Task: estimate the HSE06@PBE result for Cd2Bi2S4IBr (Cm) (+1.2% biaxial strain in the (001) plane).
Answer: calculated band gap Eg 2.45 eV

Task: estimate the DFT (PBEsol) result for a two-dimensional structure of stannous chloride (SnCl₂).
Answer: calculated band gap Eg 2.21 eV

Q: What does DFT (PBE) give for ordered Sc₀.₅Al₀.₅N (Cm) (in the unit cell of InAlN₂)?
A: The calculated band gap Eg is 3.01 eV.

When Cu3PSe4 (Pmn21) is measured, the optical gap is 1.4 eV (at room temperature, by diffuse reflectance, on a powder).
Task: estimate the r2SCAN meta-GGA result for Cu3PSe4 (Pmn21) (-0.5% biaxial strain in the (100) plane).
Answer: calculated band gap Eg 0.38 eV

Task: estimate the HSE06@PBE result for NaN3 (C2/m) (at 3 GPa).
Answer: calculated band gap Eg 5.53 eV

Q: What does DFT (PBE) give for ScNb2VB4 (P1) (P1 order with 59% unlike pairs)?
A: The calculated band gap Eg is 0.00 eV.

Task: estimate the PBE+D3(BJ) result for AgInNCl (R3m).
Answer: calculated band gap Eg 0.00 eV

Q: What does PBE0@PBE give for Ga₄InAlAs₆ (Cm)?
A: The calculated band gap Eg is 1.91 eV.

In the lab, SrSnO3 (Pnma) at ambient pressure shows a band gap of 4.16 eV.
Task: estimate the GW (G0W0@PBE) result for cubic perovskite strontium stannate (under 4 GPa pressure).
Answer: calculated band gap Eg 3.39 eV

Task: estimate the WC result for Sn₃TiS₄Se₄ (C2/m) (remark: doubtful: the gap is so narrow that the bands may be crossed or inverted).
Answer: calculated band gap Eg 0.02 eV

When unstrained SnSe2 (P-3m1) is measured, the band gap is 1.05 eV (approximate value).
Q: What does PBE+D3(BJ) give for 1T-tin diselenide (P3̄m1) (uniaxial [0001] strain of -1.5%)?
A: The calculated band gap Eg is 0.23 eV.

Task: estimate the PBE+U result for CoMgO₂ (Pmn2₁).
Answer: calculated band gap Eg 1.12 eV

Task: estimate the HSE06@PBE result for lithium formate monohydrate (LiCH₃O₃) (under 2 GPa pressure).
Answer: calculated band gap Eg 7.21 eV

Q: What does PBE0@PBE give for cubic calcium zirconate (under 3 GPa pressure)?
A: The calculated band gap Eg is 5.98 eV.

Task: estimate the WC result for GaNi₂Ru (Fm3̄m).
Answer: calculated band gap Eg 0.00 eV

Q: What does HSE06 hybrid DFT give for ZnAl2O4 spinel (Fd-3m)?
A: The calculated band gap Eg is 5.68 eV.

As measured, H2CdO2 (P-3m1) has a band gap of 4.45 eV (nanostructure, 40 nm, optical absorption).
Task: estimate the GW (G0W0@PBE) result for β-H₂CdO₂ (uniaxial [0001] strain of -1%).
Answer: calculated band gap Eg 3.25 eV

Q: What does revPBE+D3(BJ) give for cubic perovskite rubidium lead bromide (in the unit cell of CsPbBr₃)?
A: The calculated band gap Eg is 1.61 eV.

Q: What does revPBE give for ZnLa₂Ge₃Si₃ (Amm2)?
A: The calculated band gap Eg is 0.00 eV.

Q: What does DFT (PBEsol) give for Hf3ZrC4 (P4/mmm)?
A: The calculated band gap Eg is 0.00 eV.

Task: estimate the HSE06 hybrid DFT result for NaLi2CuTiSe4 (P-42m).
Answer: calculated band gap Eg 2.58 eV

Task: estimate the HSEsol result for 2H-copper aluminum oxide (under 4 GPa pressure).
Answer: calculated band gap Eg 3.59 eV

Q: What does HSE03 give for ordered In₀.₅Ga₀.₅Te (P6̄m2)?
A: The calculated band gap Eg is 0.56 eV.

When unstrained MoN (hexagonal, ordered, P63mc) is measured, the band gap is 0 eV (a metal, no gap).
Task: estimate the DFT (PBEsol) result for NiAs-type molybdenum mononitride (P6₃/mmc) ([0001], [112̄0] shear strain component = +3%).
Answer: calculated band gap Eg 0.00 eV

Experiment gives unstrained ZrO2 (P21/c) a band gap of 5.5 eV.
Task: estimate the vdW-DF-cx result for ferroelectric orthorhombic zirconia ((001) biaxial strain, ε = -1%).
Answer: calculated band gap Eg 3.85 eV

Task: estimate the DFT (PBE) result for Ni₂CoRu (Cc) (uniaxial [100] strain of -1.2%).
Answer: calculated band gap Eg 0.00 eV

Q: What does DFT (PBE) give for NiCo₅Ti₄ (P4/mmm) (uniaxial [100] strain of +2.4%)?
A: The calculated band gap Eg is 0.00 eV.

Task: estimate the DFT-LDA result for Bi₂MnSe₂Te₂ (R3m) ((0001) biaxial strain, ε = +2%).
Answer: calculated band gap Eg 0.34 eV

Experiment gives WSi2 (hexagonal, P6222) a band gap of 0.4 eV (film, thermal gap from intrinsic region above 800 K, metastable phase, sheet resistivity vs temperature).
Q: What does HSEsol give for hexagonal tungsten disilicide ((0001) biaxial strain, ε = +1.6%)?
A: The calculated band gap Eg is 0.43 eV.

Task: estimate the DFT (PBE) result for TaGaCGe (R3m).
Answer: calculated band gap Eg 0.00 eV

When unstrained LiNbO3 (R3c) is measured, the optical gap is 3.7 eV (single crystal).
Task: estimate the DFT (PBEsol) result for lithium niobate (LiNbO₃) (C2/m) (uniaxial [010] strain of +1%).
Answer: calculated band gap Eg 3.63 eV

Q: What does DFT (PBE) give for ordered Cd₀.₅Hg₀.₅Te (P3m1) (uniaxial [112̄0] strain of +0.5%)?
A: The calculated band gap Eg is 0.00 eV.